First-principles data

DFT-PBEsol run on tetragonal N5Ta8 in P4/mmm, Sb_Ta center (site 4 of 4), 6.25% Sb-doped finished: lattice constant a = 4.320 Å, lattice constant c = 8.800 Å, mean distance from the doped site to its 4 nearest neighbours = 2.296 Å, change in volume per atom = 1.887 %
DFT-r2SCAN run on antifluorite Mg2Si finished: volume = 21.1 Å³ per atom [measured: volume 21.22 Å³/atom (diffraction)]
PBE+D3 run on CuPt-ordered AsIn2P (11-20) surface, 8.5 Å thick film finished: electron affinity = 3.94 eV
DFT-PBE run on tetragonal InN5Sc4 in I4/m finished: lowest optical phonon at the zone centre (negative if imaginary) = 160.7 cm⁻¹, mean electronic relative permittivity = 9.956, long-wavelength refractive index (mean over directions) = 3.155
SevenNet-0 (machine-learned potential) run on monoclinic Ge2N4Si in Cc finished: bulk modulus = 204 GPa
HSEsol run on trigonal AsCa2Cl in P3m1, neutral Cl_As center, +1.5% biaxial epitaxial strain on (0001) (ordered-phase indexing), 36-atom simulation cell (remark: doubtful) finished: calculated widest gap near the Fermi level = 1.655 eV, net spin moment of the cell = 0.000 μB
DFT-PBE run on InAl2As3 in Imm2, (010) surface, 18.7 Å film finished: mean distance to the nearest neighbour = 2.498 Å, distance between the film's outermost nuclei = 17.30 Å, shortest distance between two atoms = 2.444 Å
DFT-PBE run on LaYO3 in P-3m1, (11-20) surface, 3.8 Å film finished: electron affinity = 1.48 eV